First-principles data

| formula | space group | system | experiment | method | remark | result |
|---|---|---|---|---|---|---|
| YZr5N6 | C2/m | neutral zirconium vacancy (site 2 of 3), 36-atom host supercell, chemical potentials taken from the elemental phases | - | SG4 | doubtful: it includes the strain energy of another functional's geometry | formation enthalpy 3.7 eV |
| ScGeSe | P4/nmm | - | - | DFT (PBEsol) | - | calculated electronic band gap 0.0 eV |
| In4Al3Sb7 | Imm2 | neutral indium vacancy (site 1 of 2), 28 atoms/cell | - | DFT (r2SCAN) | - | average displacement of first-nearest-neighbor atoms away from the defect site -0.342 Å; greatest distance moved by any host atom 0.475 Å |
| Ru2IrO6 | - | (0001)-oriented film, ~8 Å thick ({111} of the parent cubic lattice), outermost O replaced by S | - | rVV10 | - | vacuum work function 5.1 eV |
| CoCuO3 | R-3 | iron incorporated on the cobalt sublattice, substitution level 1/8 | - | HISS | - | maximum site-projected spin moment 1.139 μB |
| La2Ir | - | (10-10) film, about 11 Å thick, with Lu for the outermost La | - | DFT (LDA) | - | vacuum work function 3.3 eV |
| CrPt4Cu3 | C2/m | gold incorporated on the copper sublattice (next to 4 Cr and 8 Pt), substitution level 1/12 | - | AM05 | - | electronic density of states near the Fermi level (within about 0.4 eV) 0.751 states/eV per atom; total magnetization of the cell 11.23 μB; maximum site-projected spin moment 2.466 μB |
| SnGe3S2Se2 | R3m | - | - | PET-OMat-S (machine-learned potential) | - | lowest optical phonon frequency at Γ (imaginary shown as negative) 41.74 1/cm |
| In4Bi(010) slab | C2/m | slab thickness = 7.0 Å | - | hybrid DFT (HSE06) | - | electronic density of states near the Fermi level (within about 0.2 eV) 0.383 states/eV per atom |
| MgIn3Ga2O8 | Imm2 | - | - | SevenNet-0 (machine-learned potential) | - | Voigt–Reuss–Hill shear modulus 41.89 GPa; isotropic Young's modulus in the Voigt–Reuss–Hill (VRH) scheme 114.0 GPa; highest phonon frequency at q = 0 for the cell used in the calculation 530.5 1/cm; excess enthalpy over a mechanical mixture of F-43m MgGa5O8 and F-43m MgIn5O8 27.15 meV atom⁻¹; Poisson's ratio from the Hill-averaged bulk and shear moduli 0.361; longitudinal sound speed in the polycrystalline material 5.729 km/s |
| Zr2NbMoS8 | Imm2 | neutral sulfur vacancy (site 1 of 4), 24 atoms/cell | - | rMS-RPBEl | - | electronic density of states near the Fermi level (within about 0.4 eV) 0.433 states/eV per atom |
| RuIr3 | Pm-3m | neutral boron at an interstitial site, 32-atom supercell, Ru-rich conditions | - | DFT (r2SCAN) | doubtful | formation enthalpy 0.8 eV |
| LiBS2 | I-42d | - | - | DFT (r2SCAN) | - | CBM effective mass 0.42 m_0 |
| V-phase Sc2AlSi2 | - | neutral silicon-on-scandium antisite, 30 atoms/cell | - | DFT (r2SCAN) | - | average displacement of first-nearest-neighbor atoms away from the defect site -0.003 Å; greatest distance moved by any host atom 0.073 Å |
| Cs3K3Te2SSe3 | R3 | - | - | hybrid DFT (HSE06) | - | CBM effective mass 0.41 m_0 |
| Ag7In6 | R-3m | - | - | DFT (PBEsol) | - | B_0 78 GPa |
| Ta2NbRu(110) slab | Fm-3m | slab thickness = 13.5 Å | - | HISS+SOC | - | calculated electronic band gap 0.0 eV |
| ZrNiCu4 | F-43m | neutral zirconium vacancy, 24 atoms/cell | - | r2SCAN+rVV10 | - | electronic density of states near the Fermi level (within about 0.4 eV) 0.527 states/eV per atom |
| NiAu2Zn2 | - | (001)-oriented film, film thickness ~11 Å, plane indexed on the ordered lattice, Li replacing the outermost Zn atoms | - | DFT (PBEsol) | - | vacuum work function 3.3 eV |
| Mg2Pd(100) slab | I4/mcm | slab thickness = 12.6 Å | - | DFT (LDA) | - | calculated electronic band gap 0.0 eV |
| Sr2Rh4Sn3Bi | P-4m2 | - | - | DFT (LDA) | - | electronic density of states near the Fermi level (within about 0.4 eV) 0.616 states/eV per atom |
| Zn6STe5 | Pm | mercury incorporated on the zinc sublattice (site 5 of 6), substitution level 1/12 | - | DD-RSH-CAM+SOC | - | calculated largest energy gap near the Fermi level 1.536 eV; calculated gap between the highest occupied and lowest unoccupied levels 1.536 eV |
| SrTiO3 | R-3 | - | SrTiO3 (Pm-3m): smallest direct gap 3.85 eV (spectroscopic ellipsometry at room temperature) | HISS | - | calculated E_g^dir 6.243 eV |
| InNbO4 | Pnc2 | - | - | hybrid DFT (HSE06) | - | length of lattice vector a 5.193 Å; b 4.813 Å; c-axis length 5.802 Å |